In experiments on LaPtIn (P-62m), a = 7.699, c = 4.133 Å (hexagonal ZrNiAl-type, 300 K, powder XRD). According to DFT (PBE), LaPtIn (space group P$\bar{6}$2m) has a lattice constant a of 7.763 Å, a lattice constant c of 4.198 Å, a density of 10.20 g/cm³, a mean distance to the nearest neighbour of 2.975 Å and a shortest distance between two atoms of 2.843 Å.

At the vdW-DF-C09 level, the point defect N$_{i}^{0}$ in Pd (27-atom supercell) (remark: doubtful) shows a density of states within about 0.4 eV of the Fermi level of 1.356 states/eV per atom.

At the DFT-LDA level, a two-dimensional crystal of ZrSnSe$_4$ (space group P2/m) (1-layer) shows a density of states within about 0.2 eV of the Fermi level of 0.232 states/eV per atom.

According to DFT (PBE), Co (001) (space group Fd$\bar{3}$m) (film thickness 7.5 Å) has a net magnetic moment of 1.7 μB per atom.

At the DFT-LDA level, tetragonal rutile VO$_2$ shows a density of states within about 0.2 eV of the Fermi level of 0.776 states/eV per atom.

At the DFT (PBE) level, the (11-20) surface of δ′-NbN (space group P63/mmc) (5.9 Å film) shows a density of states within about 0.2 eV of the Fermi level of 0.709 states/eV per atom.

At the revTPSS level, Se substituting for Cl in YOCl (space group P4/nmm) (under -1.5% of biaxial strain in the (001) plane, 1 in 8) (remark: doubtful: it includes the strain energy of another functional's geometry) shows a substitution energy of 2.9 eV.

At the HSE06@PBE level, Sn$_3$ZnO$_4$ (space group Pmm2) shows a calculated band gap of 0.8 eV.

According to PW91, FeNiB (space group Ima2) has a net magnetic moment of 0.7 μB per atom.

When AlN (P63mc) is measured, the electron affinity is 1.9 eV. According to DFT-LDA, AlN (10$\bar{1}$0) (film thickness 8.1 Å) has an electron affinity of 3.1 eV.

At the DFT (PBEsol) level, ordered Ta$_{0.5}$Nb$_{0.5}$P (010) (space group Pc) (film thickness 4.7 Å) shows a mean distance to the nearest neighbour of 2.483 Å, a distance between the film's outermost nuclei of 3.798 Å and a shortest distance between two atoms of 2.445 Å.

At the DFT (PBEsol) level, NaCl-type ScSe (001) (film thickness 21.6 Å) shows a density of states within about 0.2 eV of the Fermi level of 0.567 states/eV per atom.

At the DFT (PBE) level, HfMoSi (100) (space group Pnma) (film thickness 6.9 Å) shows a density of states within about 0.2 eV of the Fermi level of 0.812 states/eV per atom.

According to PW91, Pd2InSb (space group P4/mmm) has a density of states within about 0.4 eV of the Fermi level of 0.390 states/eV per atom.

According to DFT (PBE), Cd (space group Fm-3m) (remark: doubtful) has a mean Fermi velocity of 13.52 10⁵ m/s.

At the PW91 level, Te substituting for Sb in Ca3NSb (space group Pm-3m) (1 in 7) (remark: doubtful: it includes the strain energy of another functional's geometry) shows a substitution energy of 0.0 eV.

When TiO2 (rutile, P42/mnm) is measured, the mean surface energy is 2.2 J/m² (surface enthalpy). At the DFT (PBE) level, the (10-11) surface of TiO2 (space group P3221) (7.8 Å film) (remark: doubtful: it includes the strain energy of another functional's geometry) shows a surface energy of 0.3 J/m².

At the PET-OMAD-S+D3(BJ) (machine-learned potential) level, ordered In$_{0.5}$Ga$_{0.5}$As$_{0.5}$Sb$_{0.5}$ (11$\bar{2}$0) (space group P3m1) (film thickness 8.6 Å) shows a surface energy of 0.7 J/m².

According to SevenNet-0 (machine-learned potential), the (001) surface of TiAl2 (space group Cmcm) (3.8 Å film) has a surface energy of 1.7 J/m².

According to DFT (PBEsol), the (100) surface of Hf4CN2 (space group I-4m2) (11.3 Å film) has a density of states within about 0.2 eV of the Fermi level of 0.492 states/eV per atom.

At the DFT-LDA level, NbW$_3$S$_8$ (space group P$\bar{6}$m2) (remark: doubtful) shows a density of states within about 0.4 eV of the Fermi level of 0.187 states/eV per atom.

According to DFT (r2SCAN), SnCSi$_6$ (space group Pm) has a highest zone-centre vibration of the computed cell of 738.0 cm⁻¹.

Experiment gives GaAlO3 (alloy, R-3c) a band gap of 6.45 eV (film, XPS energy-loss onset). At the HSE06@PBE level, the (001) surface of β-GaAlO3 (space group C2/m) (11.2 Å film) shows a calculated band gap of 3.1 eV.

At the DFT (r2SCAN) level, ordered PdSi$_{0.5}$Ge$_{0.5}$ (010) (space group Pmc2$_1$) (film thickness 18.5 Å) shows a density of states within about 0.2 eV of the Fermi level of 0.351 states/eV per atom.

At the DFT (PBEsol) level, the point defect V$_{S}^{0}$ (3-fold site) in InAlS$_3$ (space group P6$_3$/mmc) (30-atom supercell) shows a mean outward shift of the defect site's first shell of neighbours of 0.011 Å and a largest shift of a host atom of 0.580 Å.

According to LAK, ordered Si$_{0.5}$Ge$_{0.125}$Sn$_{0.375}$ (space group Pm) has a calculated band gap of 0.2 eV.

At the r2SCAN+D3(BJ)-ATM level, a neutral O vacancy (site 1 of 3) in CaSO4 (space group Pmn21) (24-atom cell, from the pure elements) (remark: doubtful: it includes the strain energy of another functional's geometry) shows a formation energy of 3.3 eV.

According to PET-MAD-S 1.6 (machine-learned potential), the point defect F$_{C}$ (site 1 of 2) in HfZr$_4$C$_2$N$_3$ (space group Cm) (1-in-6 replacement) has a substitution energy of -2.9 eV.

According to MEAM (force field), CoFe (100) (space group C2/m) (film thickness 4.2 Å) has a surface energy of 2.5 J/m².

According to SevenNet-0 (machine-learned potential), Ge$_2$Sb$_2$Se$_2$Te$_2$S (space group Cm) has a highest zone-centre vibration of the computed cell of 224.2 cm⁻¹.

At the DFT-LDA level, the (100) surface of TiGeSi (space group Fdd2) (6.1 Å film) shows a density of states within about 0.4 eV of the Fermi level of 0.787 states/eV per atom.

According to DFT (PBEsol), the point defect Sb$_{Al}^{0}$ in AlSb (Al-rich limit, 32-atom supercell) has a formation energy of 1.9 eV.